First-principles data

## Hg₅SSe₃Te (space group #44)
Stillinger-Weber (force field) results
arithmetic mean of the Voigt and Reuss shear moduli: 17.76 GPa
VRH-averaged elastic modulus E: 47.76 GPa
νH: 0.345
polycrystalline P-wave velocity: 3.034 km/s
transverse acoustic velocity vT in polycrystalline form: 1.476 km/s
ΘD (elastic): 161.6 K

## Ca₆MgCd₃Al₂ (space group #107)
HSE03 results
calculated band gap Eg: 0.00 eV

## BaHgF₄ (space group #123)
BLYP results
cell volume per atom: 17.6 Å³/atom

## V3IrGeSi3 (space group R3), on the lattice of Co3IrGeSi3
PET-OMat-S (machine-learned potential) results
min. optical phonon freq. at Γ (imag. as negative): 140.4 cm⁻¹

## MgLu₂IrO₆ (space group #148), using the MgLu₂CoO₆ cell parameters
DFT (PBEsol) results
total magnetic moment per atom: 0.06 μ_B/atom

## AlAsO₄ (aluminium arsenate) (space group #4)
MGGAC results
remark: doubtful
hole effective mass mh* harmonically averaged over directions: 3.221 mₑ

## AlBP₂ (space group #8)
DFT (PBEsol) results
polycrystalline P-wave velocity: 8.882 km/s
transverse acoustic velocity vT in polycrystalline form: 5.222 km/s
ΘD (elastic): 689.0 K

## rock-salt ZnTe (space group Fm-3m)
PET-OMAD-S (machine-learned potential) results
cell volume per atom: 22.7 Å³/atom
measured: ZnTe (F-43m): volume 28.22 Å³/atom (diffraction)

## In₃S (space group #166), using the In₃Se cell parameters
HSE06 hybrid DFT results
density of states within about 0.2 eV of the Fermi energy: 0.293 states/eV per atom
mean magnitude of the group velocity on the Fermi surface: 9.189 10⁵ m/s

## HfPdNiAl (space group #186)
HSE12s results
density of states within about 0.2 eV of the Fermi energy: 0.457 states/eV per atom

## RbAgSeTe₂ (space group #15)
MACE-MPA-0 (machine-learned potential) results
bulk modulus: 23 GPa

## Cd3Mg2STe4 (space group R3m)
vdW-DF-cx results
calculated band gap Eg: 0.53 eV

## Be₂HgZnSe₄ (space group #8)
r2SCAN meta-GGA results
formation enthalpy: -0.66 eV per atom

## LaGeN₂F (space group #63), -2.4% [100] uniaxial strain, lateral dimensions fixed
HSE06 hybrid DFT results
calculated band gap Eg: 2.63 eV

## Ti₃Mo₅ (space group #229)
optB88-vdW results
cell volume per atom: 15.7 Å³/atom

## La₃SnO (space group #221), (001) biaxial strain, ε = +1.6%
HSE06 hybrid DFT results
min. optical phonon freq. at Γ (imag. as negative): 87.06 cm⁻¹